Computed values

r2SCAN meta-GGA run on TmTaC2 (R-3m) finished: cell volume per atom = 12.7 Å³/atom
r²SCAN+rVV10 run on SnP2Se6 (R3) finished: cell volume per atom = 26.0 Å³/atom
HSE06 hybrid DFT run on Ca5Ga6O14 (Cmc21) finished: cell volume per atom = 13.7 Å³/atom
r2SCAN meta-GGA run on half-Heusler MnNiSb (F-43m) finished: cell volume per atom = 17.1 Å³/atom; vs measured: volume = 17.29 Å³/atom (diffraction)
r2SCAN meta-GGA run on intermetallic LiCu6 (R-3) finished: cell volume per atom = 11.5 Å³/atom
r²SCAN+rVV10 run on Cu2C6N5H4Br (Cc) finished: cell volume per atom = 11.2 Å³/atom; vs measured: volume = 11.77 Å³/atom (293 K, diffraction)
r2SCAN meta-GGA run on Ba2ZnS3 (barium zinc sulfide) (Cmc2_1), spin polarisation off finished: cell volume per atom = 32.2 Å³/atom; vs measured: Ba2ZnS3 (Pnma): volume = 26.74 Å³/atom (diffraction)
r2SCAN meta-GGA run on Sc7Au2Se2 (scandium gold selenide) (Imm2) finished: cell volume per atom = 21.3 Å³/atom
r²SCAN+rVV10 run on Ca2ZnP2 (calcium zinc phosphide) (Cmc2_1) finished: cell volume per atom = 21.7 Å³/atom
r2SCAN meta-GGA run on La2Al2Ge3 (C2/m) finished: cell volume per atom = 23.9 Å³/atom
B3LYP run on CuAu-type In0.5Ga0.5As finished: cell volume per atom = 26.8 Å³/atom
optB86b-vdW run on ScAlCO (P6_3mc) finished: cell volume per atom = 11.6 Å³/atom; vs measured: ScAlCO (R-3m): volume = 11.55 Å³/atom (293 K, diffraction)
r²SCAN+rVV10 run on Sc4Al4O11 (scandium aluminum oxide) (P1) finished: cell volume per atom = 9.7 Å³/atom
r²SCAN+rVV10 run on CsNaS (cesium sodium sulfide) (P4/nmm) finished: cell volume per atom = 29.5 Å³/atom; vs measured: volume = 30.43 Å³/atom (diffraction)
HSE06+D3 run on ZnIn2GeN4 (I-42m) finished: cell volume per atom = 13.0 Å³/atom
r2SCAN meta-GGA run on ScHf5Si4 (scandium hafnium silicide) (Amm2) finished: cell volume per atom = 18.1 Å³/atom